Calculated properties

Task: estimate the DFT-r2SCAN result for LaScS<sub>3</sub> (space group #63) (on the lattice of LaYS3).
Answer: ⟨d<sub>NN</sub>⟩ 2.701 Å and mean Sc-site bond distance (CN = 6) 2.666 Å

Task: estimate the DFT-HSE06 result for BiSF (space group #186) (remark: doubtful: it includes the strain energy of another functional's geometry).
Answer: E<sub>f</sub> -1.23 eV atom⁻¹

Q: What does PBEsol+D3(BJ) give for CuHg2GaSe4 (space group I-4) (remark: doubtful: it includes the strain energy of another functional's geometry)?
A: The E<sub>f</sub> is -0.27 eV atom⁻¹.

Task: estimate the DFT-PBEsol result for Ba<sub>2</sub>AgCu (space group #123).
Answer: incompressibility 28 GPa

Task: estimate the DFT-HSE06 result for CsNaS (space group P-6m2).
Answer: incompressibility 20 GPa

Task: estimate the DFT-r2SCAN result for GeSn<sub>4</sub>S<sub>5</sub> (space group #166).
Answer: D<sub>calc</sub> 4.999 g/cm3, ⟨d<sub>NN</sub>⟩ 2.852 Å, lattice parameter a 4.046 Å, unit cell dimension c 49.75 Å and mean Ge-site bond distance (CN = 6) 2.766 Å

Task: estimate the DFT-PBEsol result for LuNbO<sub>4</sub> (space group #63).
Answer: E<sub>f</sub> -3.04 eV atom⁻¹

Q: What does mBEEF give for PtRu<sub>3</sub> (space group #221)?
A: The E<sub>f</sub> is 0.02 eV atom⁻¹.

Q: What does DFT-r2SCAN give for Sn<sub>4</sub>PbS<sub>2</sub>Se<sub>3</sub> (space group #44)?
A: The V/N is 27.1 Å3/atom.

Task: estimate the DFT-r2SCAN result for RhIr<sub>2</sub>Al<sub>4</sub> (space group #166).
Answer: ρ(300 K) 13.2 μΩ cm

Task: estimate the HSEsol result for YMnSi (space group P4/nmm).
Answer: calculated energy band gap 0.00 eV

Q: What does DFT-PBEsol give for Al3GaO6 (space group Pc)?
A: The low-frequency dielectric constant is 13.4.

Q: What does DFT-PBEsol give for Zn<sub>4</sub>Se<sub>3</sub>S (space group #215)?
A: The E<sub>f</sub> is -0.70 eV atom⁻¹.

Task: estimate the rVV10 result for TaWS<sub>3</sub>Te (space group #156) (+1% uniaxial strain along [1-100]).
Answer: calculated energy band gap 0.00 eV

In experiments on GaSe (P63mc), the band gap is 2.3 eV (film, 3 layers, 77 K, scanning tunnelling spectroscopy).
Q: What does GW (G0W0@PBEsol) give for δ-GaSe (+2% uniaxial strain along [11-20], other dimensions held)?
A: The calculated energy band gap is 1.65 eV.

Q: What does DFT (LDA) give for In<sub>5</sub>AlAs<sub>3</sub>P<sub>3</sub> (space group #156) (remark: doubtful: the gap is so narrow that the bands may be inverted)?
A: The hole eff. mass (directional harmonic avg.) is 0.053 m₀.